DFT results

We ran HSE06 on Ta3SbO9 (No. 11) and found that its theoretical Eg^dir is 3.79 eV, its theoretical energy gap including spin-orbit interaction is 3.65 eV, its density is 7.44 g/cm³ and its E_compound − E_competing phases is 38 meV per atom. When Ra2VO2N2H (No. 62) is calculated with HSE06, the theoretical Eg^dir is 4.44 eV. We ran HSE06 on rutile GeO2 (P42/mnm) and found that its theoretical Eg^dir is 3.74 eV. Experimentally, it has an optical gap of 5.35 eV (rutile, direct-allowed transition). When copper vanadium molybdenum sulfide (CuVMo3S8) (No. 14) is calculated with HSE06, the theoretical Eg^dir is 1.17 eV. We ran HSE06 on zinc-blende ZnSe (F-43m) and found that its theoretical Eg^dir is 2.48 eV and its theoretical energy gap including spin-orbit interaction is 2.34 eV. When it is measured, the band gap is 2.6 eV (300 K) and the band gap is 2.7 eV (bulk). We ran HSE06 on LuCl2 (P63/mmc) and found that its theoretical Eg^dir is 1.39 eV. When silver aluminum oxide (AgAl11O17) (No. 194) is calculated with HSE06, the theoretical Eg^dir is 5.21 eV. When manganese titanium nitride (MnTiN2) (No. 33) is calculated with r2SCAN, the theoretical Eg^dir is 1.53 eV. We ran HSE06 on Cs2TeCl2F4 (C2/c) and found that its theoretical Eg^dir is 4.52 eV and its theoretical energy gap including spin-orbit interaction is 4.41 eV. We ran HSE06 on barium hafnium sulfide (BaHfS3) (No. 62) and found that its theoretical Eg^dir is 2.06 eV and its theoretical energy gap including spin-orbit interaction is 1.95 eV. We ran r2SCAN+rVV10 on B3ON2F (No. 1) and found that its theoretical Eg^dir is 5.35 eV. When Mg2As2O7 (No. 14) is calculated with HSE06, the theoretical Eg^dir is 5.40 eV and the theoretical energy gap including spin-orbit interaction is 5.40 eV. When ordered Sr0.5Ca0.5O (No. 123) is calculated with r2SCAN0, the theoretical Eg^dir is 6.02 eV, the density is 4.30 g/cm³ and the E_compound − E_competing phases is 55 meV per atom. When SiTe2 (No. 217) is calculated with r2SCAN+rVV10, the theoretical Eg^dir is 1.73 eV. We ran HSE06 on zinc vanadium oxide (Zn3V2O8) (No. 212) and found that its theoretical Eg^dir is 4.34 eV. Experimentally, Zn3V2O8 (Cmce) has a band gap of 2.96 eV (powder, UV-vis absorption edge with integrating sphere). When Al3AsP2 (No. 44) is calculated with HSE06, the theoretical Eg^dir is 2.24 eV and the theoretical energy gap including spin-orbit interaction is 2.08 eV. When RbBO2 (No. 62) is calculated with r2SCAN+rVV10, the theoretical Eg^dir is 4.43 eV. When rubidium scandium telluride (RbScTe2) (No. 194) is calculated with HSE06, the theoretical Eg^dir is 2.31 eV and the theoretical energy gap including spin-orbit interaction is 1.32 eV. We ran HSE06 on intermetallic WMnFeAl (No. 216) and found that its theoretical Eg^dir is 0.55 eV and its theoretical energy gap including spin-orbit interaction is 0.15 eV. We ran HSE06 on strontium indium iodide (SrIn2I8) (No. 12) and found that its theoretical Eg^dir is 2.58 eV. We ran HSE06 on TiGeO4 (No. 109) and found that its theoretical Eg^dir is 3.20 eV, its theoretical energy gap including spin-orbit interaction is 3.20 eV, its density is 5.21 g/cm³ and its E_compound − E_competing phases is 58 meV per atom. We ran r2SCAN on BiIn2O3F3 (No. 2) and found that its theoretical Eg^dir is 2.81 eV. We ran HSE06 on NaAlO2 (Pna21) and found that its theoretical Eg^dir is 5.69 eV, its density is 2.76 g/cm³ and its E_compound − E_competing phases is -111 meV per atom. Experiment gives NaAlO2 (Pna21) a density of 2.69 g/cm³. When potassium gallium selenide (KGaSe2) (No. 119) is calculated with HSE06, the theoretical Eg^dir is 2.21 eV.